Computed values

perovskite potassium trifluorocobaltate(II) was studied in LAK, where its lattice constant a equals 4.071 Å. When it is measured, a = 4.069 Å (perovskite). Within G₀W₀@HSE06, KZn4B3O9 in P2/c (structure from r2SCAN relaxation) is found to have a computed band gap of 6.37 eV. Cr2O3 in R-3c was studied in HSE06+D3 (remark: the highest polar mode's), where its TO phonon at Γ equals 636 cm⁻¹. marcasite-type RuSb2 in Pnnm was studied in HSEsol, where its volume equals 20.6 Å³/atom. In the lab, RuSb2 (Pnnm) shows a volume of 21.05 Å³/atom (diffraction). MnP-type iridium monosilicide in Pnma was studied in LAK (remark: in its own antiferromagnetic order), where its net magnetic moment equals 0.00 μB/atom. Within MS2, Reuss's bound, as under hydrostatic pressure, delafossite palladium cobalt oxide is found to have a bulk modulus of 223 GPa. Experimentally, CoPdO2 (R-3m) has a bulk modulus of 224 GPa (3-layer polytype, powder, high-pressure XRD to 10 GPa). Within vdW-DF2, BST 50/50 in Fm-3m is found to have a volume of 13.2 Å³/atom. Within HSE, Zn3P2S8 in P-4n2 is found to have a lattice constant a of 7.901 Å and a lattice constant c of 9.126 Å. Measurements on it find a = 7.823, c = 9.053 Å (diffraction).